crystal & space group & case & theory & remark & calculated band gap [eV] & measured \\
\hline
Ti5Cr & Cmmm & +4.5% shear strain between [001] and [010] & DFT (r2SCAN) & - & 0.00 & - \\
zirconium iron lead oxide ZrFePb2O6 & #225 & using the TiFePb2O6 cell parameters & DFT (PBEsol) & - & 0.00 & - \\
La4InSbSe2 & #10 & - & DFT-LDA & - & 0.00 & - \\
NaS2TaO7 & #63 & - & rev-vdW-DF2 & - & 2.80 & - \\
PdNiInSn & P4mm & -2.4% uniaxial strain along [001] & DFT-LDA & - & 0.00 & - \\
phosphorus & #166 & initialized in the C2/m phase & HSE06+D3(BJ) & - & 0.00 & P (black phosphorus, Cmce): band gap = 0.3 eV (bulk) \\
Pb2SeTe & - & 2D sheet, using the Sn2SeTe cell parameters & DFT (PBEsol) & - & 0.66 & - \\
CrPt intermetallic & #51 & using the VPt cell parameters & PBEsol+DMFT & - & 0.00 & - \\
vanadium platinum selenide VPtSe4 & #12 & - & hybrid DFT (HSE06) & - & 0.00 & - \\
zinc lead tin sulfide Zn2Pb3SnS6 & #156 & - & hybrid DFT (HSE06) & - & 0.00 & - \\
B4SbAsP2 & #6 & under +1.5% shear between [010] and [001] & evGW0@r2SCAN & - & 1.04 & - \\
rhombohedral sulfur & - & (11-20)-plane biaxial strain: -2.25% & HSE06+D3 & - & 3.31 & unstrained S (Fddd): band gap = 2.65 eV (298 K) \\
lanthanum zirconium niobium oxide LaZrNbO6 & #163 & using the LaTiNbO6 cell parameters & MS2 & - & 4.15 & - \\
hafnium platinum carbide Hf2Pt6C & #225 & - & DFT-LDA & - & 0.00 & - \\
Nb10Pb7 intermetallic & #162 & - & SCAN+rVV10 & - & 0.00 & - \\
SrCF & #12 & (001)-plane biaxial strain: -4.5% & hybrid DFT (HSE06) & - & 5.18 & - \\
Hf2ZrCo intermetallic & #36 & under uniaxial strain of -1.6% in the [100] direction & hybrid DFT (HSE06) & - & 0.00 & - \\
thortveitite-type zinc pyrovanadate & - & (001)-plane biaxial strain: -1.5% & HSEsol & - & 3.78 & - \\
Sr2WTiO6 & C2/m & - & optB88-vdW & - & 0.00 & - \\
BeCdSi2As4 & #82 & - & hybrid DFT (HSE06) & - & 1.83 & - \\
SrPdAl3 intermetallic & #107 & - & DFT (PBEsol) & - & 0.00 & - \\
phosphorus pentafluoride & #85 & - & DFT-LDA & - & 6.28 & - \\
Cs4Pb2Cl4IBr3 & Amm2 & - & DD-RSH-CAM & - & 4.30 & - \\
MnRh2In intermetallic & #123 & (001)-plane biaxial strain: -1% & WC & - & 0.00 & - \\
Y3Ta2N5O2 & #139 & 15 GPa & optB88-vdW & - & 0.35 & - \\
Hf4NbS8Te2 & #156 & under uniaxial strain of +2% in the [11-20] direction & hybrid DFT (HSE06) & - & 0.00 & - \\
V2MoS2Se4 & #156 & - & DFT-LDA & - & 0.00 & - \\
SnTiBr6 & Fm-3m & - & DFT-LDA & - & 1.28 & - \\
SnGeSTe & #6 & under uniaxial strain of -1.5% in the [010] direction & hybrid DFT (HSE06) & - & 0.72 & - \\
orthorhombic inverse perovskite Sr3SiO & - & (001)-plane biaxial strain: +2.4% & SCAN0 & - & 1.64 & Sr3SiO (Pnma): optical gap = 0.84 eV (from a Tauc plot for a direct gap, at room temperature, by diffuse reflectance, on a pressed powder) \\
CrRhNi2 & F222 & +2.4% biaxial strain in the (001) plane & DFT (r2SCAN) & doubtful & 0.00 & - \\
calcium cobalt antimonide CaCoSb2 & #129 & 6 GPa & PBEsol+SOC & - & 0.00 & - \\